DFT results

When Hf3 N2 Zr1 [No. 38] (pressurized to 20 GPa) is calculated with PET-OMat-S (machine-learned potential), the atomic volume is 14 Å^3/atom.
We ran PBEsol on alpha-quartz beryllium fluoride [No. 152] ((0001)-plane biaxial strain: +0.75%) and found that its atomic volume is 11 Å^3/atom. In the lab, unstrained BeF2 (P3121) shows a volume of 11.21 Å³/atom (100 K, diffraction).